vdW-DF-cx gives TaTiNb2C2 (No. 156) (2 + 2 superlattice) a DOS within ~0.4 eV of EF of 0.594 states/eV per atom.
PBEsol gives bcc Nb a DOS within ~0.4 eV of EF of 1.347 states/eV per atom, an unscreened plasma energy averaged over polarisation directions of 9.434 eV and a mean ρ0 × λ over crystal directions of 3.835 10⁻¹⁶ Ω m². In experiments on it, the plasma energy is 7.21 eV (from infrared Drude fit, optical) and the product of resistivity and mean free path is 3.72 10⁻¹⁶ Ω m² (the material constant of Mayadas et al.).
PBEsol predicts that NiRuSi4 (P4/mmm) (1 + 1 superlattice) has a DOS within ~0.4 eV of EF of 0.350 states/eV per atom.
AM05 predicts that Pd2Cu2InSnBi2 (No. 156) (1 + 1 superlattice) has a DOS within ~0.4 eV of EF of 0.380 states/eV per atom.
LDA gives LiSc (P4/nmm) (4 + 4 superlattice) a DOS within ~0.4 eV of EF of 1.113 states/eV per atom.
r2SCAN+rVV10 predicts that Li2TaNbN2Cl2 (No. 187) (1 + 1 superlattice) (remark: doubtful) has a DOS within ~0.4 eV of EF of 0.393 states/eV per atom.
LAK gives FePtNi2 (No. 10) a DOS within ~0.4 eV of EF of 0.602 states/eV per atom, a spin polarization near the Fermi level of -58.41 % and a largest on-site spin moment of 3.275 Bohr magnetons.
WC gives TaSiC2 (No. 186) a DOS within ~0.4 eV of EF of 0.338 states/eV per atom.
PBEsol gives Bi2FeRuO6 (No. 146) (1 + 1 superlattice) (remark: doubtful: the average over energy may be far from the value at the Fermi level itself, and can even change the other way) a DOS within ~0.4 eV of EF of 0.694 states/eV per atom.
PBEsol gives Ta2WCo (Fm-3m) a DOS within ~0.4 eV of EF of 0.709 states/eV per atom, a spin polarization near the Fermi level of 20.41 % and a largest on-site spin moment of 1.035 Bohr magnetons.
r2SCAN+rVV10 gives MnCdAsI (No. 156) a DOS within ~0.4 eV of EF of 0.280 states/eV per atom, a spin polarization near the Fermi level of 1.77 % and a largest on-site spin moment of 4.319 Bohr magnetons.
MS2 gives ZrTaGe2 (No. 47) a DOS within ~0.4 eV of EF of 0.489 states/eV per atom.
PBE gives epsilon-Co3N a DOS within ~0.4 eV of EF of 1.197 states/eV per atom, a spin polarization near the Fermi level of -47.90 % and a largest on-site spin moment of 0.912 Bohr magnetons.
PBE predicts that SrGa2 (No. 141) has a DOS within ~0.4 eV of EF of 0.575 states/eV per atom.
WC predicts that Nb2CN (No. 187) (1 + 1 superlattice) has a DOS within ~0.4 eV of EF of 0.490 states/eV per atom.
PBEsol predicts that Mn2FePdNi4 (No. 115) (2 + 2 superlattice) has a DOS within ~0.4 eV of EF of 1.216 states/eV per atom, a spin polarization near the Fermi level of -11.29 % and a largest on-site spin moment of 3.256 Bohr magnetons.